monoclinic K2Sb2Te5Zn (P21/m, no. 11) / HSEsol / formation energy -0.6 eV/atom
orthorhombic N5P3 (Cmc21, no. 36), no spin / r2SCAN+rVV10 / volume 11 Å³/atom; vs experiment: N5P3 (Imm2): volume 9.25 Å³/atom (diffraction)
Ta38Os14C33 (P-3) / PBEsol / volume 12 Å³/atom
Zr2Te3F2 (C2/m) / r2SCAN+rVV10 / density 5.52 g/cm³ / energy above competing phases 102 meV/atom / cohesive energy 5.07 eV/atom
tetragonal As3Ba2TeV4 (P4/mmm, no. 123) / r2SCAN / net magnetic moment 0.0 μB/atom
monoclinic Fe4Nb5Pd (C2/m, no. 12) / PBEsol / theoretical band gap 0.0 eV
monoclinic As4CoNi3Sc (Pm, no. 6) / r2SCAN+rVV10 / formation energy -0.5 eV/atom
Ba6Hf3TaMoTcO18 (P4mm) / r2SCAN / volume 14 Å³/atom